Computed values

## NiTa2SeS4 [Cmcm]
r2SCAN+rVV10 results
cell volume per atom: 20 Å³/atom

## Cs2Hg3Sn2 [P-43m]
r²SCAN results
cell volume per atom: 42 Å³/atom

## Sr2AuH3 [P-3m1]
r²SCAN results
cell volume per atom: 18 Å³/atom

## TiGaGe [Fdd2], no spin
r²SCAN results
cell volume per atom: 16 Å³/atom

## NaMnO2 [I41/amd]
r2SCAN+U results
cell volume per atom: 10 Å³/atom
measured: NaMnO2 (C2/m): volume 10.70 Å³/atom (diffraction)

## ullmannite-type BiIrSe
r2SCAN+rVV10 results
cell volume per atom: 21 Å³/atom

## CsCoFeSe3 [Ama2]
r2SCAN+rVV10 results
cell volume per atom: 27 Å³/atom

## Cs2Rh3Hg3Pb4 [P6/mmm]
r²SCAN results
cell volume per atom: 31 Å³/atom

## Sb2Te2Se [R-3m]
r2SCAN+D4 results
cell volume per atom: 31 Å³/atom

## WCoSi [Pnma]
r2SCAN+rVV10 results
cell volume per atom: 12 Å³/atom

## MAX-phase V2GeC
r²SCAN results
cell volume per atom: 12 Å³/atom

## TiNbC2 [R-3m]
GGA-PBE results
cell volume per atom: 11 Å³/atom

## UN [R-3m]
r²SCAN results
cell volume per atom: 15 Å³/atom
measured: UN (Fm-3m): volume 14.62 Å³/atom (diffraction)

## Ga2Zr3N4 [R-3m]
GGA-PBE results
cell volume per atom: 13 Å³/atom

## CrTiF6 [R-3]
r2SCAN+rVV10 results
cell volume per atom: 12 Å³/atom

## Ta2BeB6 [P6mm]
r²SCAN results
cell volume per atom: 9 Å³/atom

## Be2SiO4 [R-3]
r²SCAN results
cell volume per atom: 9 Å³/atom
measured: volume 8.82 Å³/atom (diffraction)

## KTaS3 [Cc]
r2SCAN+rVV10 results
cell volume per atom: 26 Å³/atom

## K2HfCl6 [P321]
r²SCAN results
cell volume per atom: 34 Å³/atom

## ScInN2 [Pmn21]
r²SCAN results
cell volume per atom: 15 Å³/atom

## BaSrF4 [R-3m]
vdW-DF3-opt2 results
cell volume per atom: 18 Å³/atom

## double perovskite Ba2ErNbO6
r²SCAN results
cell volume per atom: 15 Å³/atom

## PtSiS [P21]
r²SCAN results
cell volume per atom: 17 Å³/atom

## RbNaS [P4/nmm]
GGA-PBE results
cell volume per atom: 29 Å³/atom
measured: volume 27.78 Å³/atom (diffraction)